DFT results

hcp cadmium (space group P63/mmc)
functional: anisotropic Eliashberg theory in PBEsol
remark: relaxed again to a c axis 6% shorter than its try's
critical temperature within the anisotropic Migdal–Eliashberg formalism: 0.3 K
experiment: superconducting temperature = 0.56 K (zero magnetic field)

Na2Zn2O3 (space group P21/c)
functional: r2SCAN
K0: 82 GPa

chalcopyrite cadmium germanium phosphide (space group I-42d)
functional: HSE06+D3
calculated minimum direct energy gap: 1.95 eV
mass density: 4.74 g/cm³
formation energy with respect to competing phases: -30 meV per atom
experiment: band gap = 1.8 eV, density = 4.48 g/cm³ (chalcopyrite)

Ca12MgZn5 (space group Immm)
functional: Meep, on r2SCAN
contrast of the reticle's dense line/space pattern: 95.1 %
two-pitch best-focus delta of the mask: 18.0 nm

Zn2Sc2O5 (space group R3m)
functional: r2SCAN
volume: 12.2 Å^3/atom

GeMg2Se4 (space group Pnma)
functional: strained cells' levels (r2SCAN, without spin-orbit coupling)
hole deformation potential: 2.0 eV

As2CaMn2 (space group P-3m1)
functional: r2SCAN
K0: 59 GPa

Y5Hg4Tl (space group P4/mmm)
functional: Eliashberg theory (on r2SCAN's linear response, with PBEsol's spin-orbit correction)
γ (r2SCAN, with SOC correction if any): 24.96 mJ/(mol K²)
Tc (anisotropic Eliashberg, r2SCAN, any SOC correction included): 1.0 K
electron-phonon coupling parameter λel-ph: 0.55
isotropic Eliashberg Tc: 0.9 K
intrinsic London penetration depth from r²SCAN, with any correction for spin-orbit coupling: 64 nm
ξ0 (clean limit, r2SCAN + any SOC correction): 481 nm

ilmenite-type magnesium metastannate, (0001) surface plane
functional: r2SCAN
ionization potential (IP): 6.21 eV

CaMg4Au2 (space group P42/mnm)
functional: r2SCAN
min. plasma freq. over all directions: 4.50 eV
plasma frequency maximized over polarization directions: 5.87 eV
plasma frequency along the a axis: 4.50 eV
Drude plasma frequency for E ∥ b: 4.50 eV
c-axis plasma frequency: 5.87 eV
RMS Fermi velocity vF,rms: 7.76 10⁵ m/s

Fe4Zn5 (space group I4/mmm)
functional: r2SCAN
mass density: 7.91 g/cm³
formation energy with respect to competing phases: 11 meV per atom
atomisation energy per atom: 2.89 eV atom⁻¹
total DOS at the Fermi energy: 0.40 per eV per atom

Y2CuAl3 (space group R-3m), spin-orbit: if heavy
functional: anisotropic Eliashberg theory in r2SCAN
Tc (anisotropic Eliashberg, r2SCAN, any SOC correction included): 0.2 K

HgMgO2 (space group R-3m)
functional: Boltzmann equation in r2SCAN
ratio of coherence conductivity κc to total lattice thermal conductivity κL at 300 K (BTE with the r2SCAN functional): 0.98 %
max-to-min anisotropy ratio of the phonon thermal conductivity at 300 K from r²SCAN BTE calculations: 1.60
lowest principal lattice thermal conductivity at 300 K from the phonon Boltzmann equation with r2SCAN force constants: 18.18 W/m·K
mean ratio of phonon line width to phonon frequency at 300 K (DFT-BTE, r2SCAN): 2.01 %
r2SCAN direction-averaged lattice thermal conductivity κL at 300 K: 21.82 W/m·K

Cl6Hg3Se2Zr (space group P21/c)
functional: r2SCAN+rVV10
mass density: 5.47 g/cm³
formation energy with respect to competing phases: -34 meV per atom
atomisation energy per atom: 3.07 eV atom⁻¹
experiment: Cl6Hg3Se2Zr (phase not stated): density = 5.42 g/cm³ (calculated from lattice parameters, X-ray density)

Ba10Bi4O3 (space group I4/mmm)
functional: r2SCAN
formation energy from the elements: -1.70 eV atom⁻¹

indium germanate (space group C2/m), (001) surface plane
functional: r2SCAN
surface formation energy: 1.12 J/m2

Mg2HgSe3 (space group Cmc21)
functional: r2SCAN
K0: 49 GPa

AlBaInTe4 (space group P4/nbm)
functional: HSE06
calculated energy gap: 1.67 eV

LuMoO4 (space group C2/c)
functional: HSE06
calculated minimum direct energy gap: 1.56 eV
calculated energy gap including spin-orbit interaction: 1.49 eV
mass density: 7.90 g/cm³
formation energy with respect to competing phases: 21 meV per atom

L12-ordered AgCu3
functional: r2SCAN
shear elastic modulus: 44 GPa
modulus of elasticity: 119 GPa

CoGa4Sr (space group Pmma)
functional: r2SCAN, from the optical spectrum
plasma frequency of the Drude term: 3.74 eV

eta′-Cu6Sn5, (021) surface plane
functional: r2SCAN
surface formation energy: 0.90 J/m2

Co6GaMn5 (space group Cmmm)
functional: r2SCAN
shear elastic modulus: 121 GPa
modulus of elasticity: 302 GPa

HgMgTe2 (space group P-4m2)
functional: r2SCAN+rVV10
mass density: 5.86 g/cm³
formation energy with respect to competing phases: 15 meV per atom
atomisation energy per atom: 2.47 eV atom⁻¹

CdHgO2 (space group C2/m)
functional: Boltzmann equation in r2SCAN
ratio of coherence conductivity κc to total lattice thermal conductivity κL at 300 K (BTE with the r2SCAN functional): 1.28 %
max-to-min anisotropy ratio of the phonon thermal conductivity at 300 K from r²SCAN BTE calculations: 2.19
lowest principal lattice thermal conductivity at 300 K from the phonon Boltzmann equation with r2SCAN force constants: 7.57 W/m·K
mean ratio of phonon line width to phonon frequency at 300 K (DFT-BTE, r2SCAN): 2.94 %
r2SCAN direction-averaged lattice thermal conductivity κL at 300 K: 10.9 W/m·K

SrNb7O9 (space group P4/mmm)
functional: isotropic Eliashberg theory in r2SCAN
isotropic Eliashberg Tc (r2SCAN): 0.1 K

CrMn5O8 (space group C2/m)
functional: r2SCAN
maximum local magnetic moment: 3.90 μB
saturation magnetization: 0.08 T
magnetic energy difference ΔE = E_other − EFM (lowest-energy other order): -64 meV per magnetic atom

Cu2S2SeZr (space group C2/m)
functional: DD-RSH-CAM with spin-orbit coupling
calculated energy gap: 1.48 eV

CdCu3O4 (space group Pm-3n), temperature: 300, mass of: Cd, mass: 40.1
functional: Boltzmann equation in r2SCAN+U, with Cd's mass set to 40.1
remark: without scattering by spins
directionally averaged κL at 300 K from the r2SCAN+U phonon BTE with one element's mass altered: 10.91 W/m·K
κL along the highest-κL direction with one element's mass modified (BTE, r²SCAN+U, 300 K): 10.91 W/m·K
κ_lat along the lowest-conductivity axis (T = 300 K, BTE, r²SCAN+U, mass of one atomic species changed): 10.91 W/m·K
ratio of highest to lowest directional lattice thermal conductivity at 300 K from the Boltzmann transport equation with r2SCAN+U and a modified atomic mass for one element: 1.00
directionally averaged lattice thermal conductivity of the isotopically pure crystal at 300 K from the Boltzmann transport equation using r²SCAN+U, with an altered atomic mass for one element: 11.03 W/m·K
lattice thermal conductivity along the a axis at 300 K from the Boltzmann transport equation using r²SCAN+U, with the mass of one element altered: 10.91 W/m·K

NaCl-type gadolinium bismuthide
functional: r2SCAN
magnetic moment: 0.00 μB per atom

magnesiochromite (magnesium chromite)
functional: Boltzmann equation in the hybrid HSE06
remark: without scattering by spins
κL anisotropy (max/min) at 300 K from the HSE06 phonon BTE: 1.00
smallest eigenvalue of κ_lat (HSE06, phonon BTE, T = 300 K): 60.43 W/m·K
direction-averaged lattice thermal conductivity κ_lat at 300 K from the HSE06 phonon BTE: 60.43 W/m·K

Sr3RuO6 (space group P21/c), (10-1) surface
functional: r2SCAN
surface formation energy: 0.91 J/m2